Simulation summary

Within LAK, TaPt6Sn (P4/mmm) is found to have an electronic density of states near the Fermi level (within about 0.2 eV) of 0.458 states/eV per atom. MnNi6Al (P4/mmm) (in the MnNi6In lattice) was studied in r²SCAN, where its electronic density of states near the Fermi level (within about 0.2 eV) equals 0.555 states/eV per atom, its spin polarization around the Fermi energy equals -27.41 % and its maximum local spin moment equals 3.758 Bohr magnetons. Pd2CuSn4 (C2/m) was studied in optPBE-vdW, where its electronic density of states near the Fermi level (within about 0.2 eV) equals 0.367 states/eV per atom. Ca4Ir2Rh2AlGa (C2) was studied in GGA-PBEsol, where its electronic density of states near the Fermi level (within about 0.2 eV) equals 0.419 states/eV per atom. Hf2OsIn (P4/mmm) (in the Hf2FeIn lattice) was studied in GGA-PBEsol, where its electronic density of states near the Fermi level (within about 0.2 eV) equals 0.691 states/eV per atom. W2CoNi2Si4 (P3m1) was studied in LDA, where its electronic density of states near the Fermi level (within about 0.2 eV) equals 0.321 states/eV per atom. TaPdTe4 (Cm) was studied in optB88-vdW, where its electronic density of states near the Fermi level (within about 0.2 eV) equals 0.565 states/eV per atom. BaCu2GaS4 (I-42m) was studied in AM05, where its electronic density of states near the Fermi level (within about 0.2 eV) equals 0.484 states/eV per atom. Within r²SCAN+D3(BJ), Mo2SnSe6 (Cm) (-2.4% biaxial strain in the (001) plane, other dimensions held) is found to have an electronic density of states near the Fermi level (within about 0.2 eV) of 0.298 states/eV per atom, an elastic strain energy of 9.989 meV per atom and an average in-plane stress (tensile positive) of -3.037 GPa. Cr2AlC (R3m) was studied in PBEsol+SOC, where its electronic density of states near the Fermi level (within about 0.2 eV) equals 0.857 states/eV per atom. CrAl3 (I4/mmm) was studied in LDA (remark: not the ground state), where its electronic density of states near the Fermi level (within about 0.2 eV) equals 0.609 states/eV per atom, its spin polarization around the Fermi energy equals 28.95 %, its maximum local spin moment equals 1.740 Bohr magnetons, its E_MCA (positive: easy axis, negative: easy plane) equals 0.014 meV per atom, its magneto-crystalline anisotropy energy (MAE) per volume (positive values favour an easy axis) equals 0.157 MJ/m³ and its orbital moment m_orb of the most strongly magnetic element equals 0.003 Bohr magnetons. Within GGA-PBEsol, YB6 (Pm-3m) (+1% uniaxial strain along [111]) is found to have an electronic density of states near the Fermi level (within about 0.2 eV) of 0.121 states/eV per atom, an elastic strain energy of 0.265 meV per atom and a uniaxial normal stress (compression negative) of 0.903 GPa. Bi-IV (uniaxial [001] strain of +3%) was studied in HSE (remark: doubtful), where its electronic density of states near the Fermi level (within about 0.2 eV) equals 0.493 states/eV per atom and its elastic strain energy equals 4.994 meV per atom. Within MS1, TiV2NiSi2 (R-3m) ((0001)-plane biaxial strain: -4.5%) (remark: doubtful: the average over energy may be far from the value at the Fermi level itself, and can even change the other way) is found to have an electronic density of states near the Fermi level (within about 0.2 eV) of 0.740 states/eV per atom. Hf2S (P63/mmc) (uniaxial [1-100] strain of -0.8%) was studied in r²SCAN (remark: doubtful), where its electronic density of states near the Fermi level (within about 0.2 eV) equals 0.430 states/eV per atom. MgZrHg (P4/nmm) was studied in HSE, where its electronic density of states near the Fermi level (within about 0.2 eV) equals 0.436 states/eV per atom. Within BEEF-vdW, Pt5NiSnSi2 (I-4m2) (on the lattice of Pt5NiGeSi2) is found to have an electronic density of states near the Fermi level (within about 0.2 eV) of 0.339 states/eV per atom. Within LDA, BaPbAu2As2 (P-3m1) is found to have an electronic density of states near the Fermi level (within about 0.2 eV) of 0.171 states/eV per atom. FeSi2 (P6/mmm) was studied in r²SCAN, where its electronic density of states near the Fermi level (within about 0.2 eV) equals 0.460 states/eV per atom, its avg. Fermi velocity v_F equals 5.971 10⁵ m/s, its spin polarization around the Fermi energy equals -34.52 %, its maximum local spin moment equals 2.802 Bohr magnetons and its energy per atom referenced to the Cmce structure equals 627.7 meV per atom. Co2Ga2Se5 (P-3m1) (at 3 GPa) was studied in optB88-vdW (remark: doubtful), where its electronic density of states near the Fermi level (within about 0.2 eV) equals 0.338 states/eV per atom. Within r²SCAN+rVV10, MnPt5Zn4 (P4/mmm) is found to have an electronic density of states near the Fermi level (within about 0.2 eV) of 0.225 states/eV per atom, a spin polarization around the Fermi energy of -2.68 %, a maximum local spin moment of 4.143 Bohr magnetons and an orbital moment m_orb of the most strongly magnetic element of 0.033 Bohr magnetons. As measured, Au2Mn (I4/mmm) has an ordered moment of 3.04 μB (tetragonal, for Mn, 290 K). Au2Mn (I4/mmm) was studied in OFR2, where its electronic density of states near the Fermi level (within about 0.2 eV) equals 0.302 states/eV per atom, its avg. Fermi velocity v_F equals 8.536 10⁵ m/s, its spin polarization around the Fermi energy equals 0.47 % and its maximum local spin moment equals 3.926 Bohr magnetons. Within rSCAN, CoPtPdNi5 (P4/mmm) is found to have an electronic density of states near the Fermi level (within about 0.2 eV) of 1.012 states/eV per atom, a spin polarization around the Fermi energy of -69.90 % and a maximum local spin moment of 2.191 Bohr magnetons. Within r²SCAN, In4AlN3As2 (Cm) (+2% strain along [010], no Poisson relaxation) is found to have an electronic density of states near the Fermi level (within about 0.2 eV) of 0.057 states/eV per atom, an elastic strain energy of 3.736 meV per atom and a uniaxial normal stress (compression negative) of 3.215 GPa. Sc3TiSn2N2 (P3m1) was studied in vdW-DF3-opt2, where its electronic density of states near the Fermi level (within about 0.2 eV) equals 0.402 states/eV per atom. NbPdAg (I4mm) (in the ZrPdAg lattice) was studied in WC (remark: doubtful: the average over energy may be far from the value at the Fermi level itself, and can even change the other way), where its electronic density of states near the Fermi level (within about 0.2 eV) equals 0.662 states/eV per atom. Pt5PdZn4 (P4/mmm) was studied in MS0, where its electronic density of states near the Fermi level (within about 0.2 eV) equals 0.429 states/eV per atom. When NpRu2Si2 (I4/mmm) is measured, the ordered moment is 1.5 μB (for Np). NpRu2Si2 (I4/mmm) was studied in LDA (VWN), where its electronic density of states near the Fermi level (within about 0.2 eV) equals 2.324 states/eV per atom, its spin polarization around the Fermi energy equals 75.91 % and its maximum local spin moment equals 3.298 Bohr magnetons. Fe3Ni5 (R-3m) ((0001)-plane biaxial strain: +1.6%) was studied in GGA-PBEsol, where its electronic density of states near the Fermi level (within about 0.2 eV) equals 0.915 states/eV per atom, its spin polarization around the Fermi energy equals -57.71 %, its maximum local spin moment equals 2.541 Bohr magnetons, its elastic strain energy equals 7.481 meV per atom and its average in-plane stress (tensile positive) equals 6.798 GPa. Within GGA-PBEsol, inverse Heusler Mn2CoGe (F-43m) ((001)-plane biaxial strain: -2.25%) is found to have an electronic density of states near the Fermi level (within about 0.2 eV) of 0.783 states/eV per atom, an avg. Fermi velocity v_F of 1.268 10⁵ m/s, a spin polarization around the Fermi energy of 90.97 %, a maximum local spin moment of 2.574 Bohr magnetons, an E_MCA (positive: easy axis, negative: easy plane) of 0.035 meV per atom and a magneto-crystalline anisotropy energy (MAE) per volume (positive values favour an easy axis) of 0.503 MJ/m³. Within WC, WCo2 (C2/m) is found to have an electronic density of states near the Fermi level (within about 0.2 eV) of 1.098 states/eV per atom. Cr8Al (I4/mmm) (uniaxial [001] strain of +0.5%) was studied in MS2, where its electronic density of states near the Fermi level (within about 0.2 eV) equals 0.682 states/eV per atom.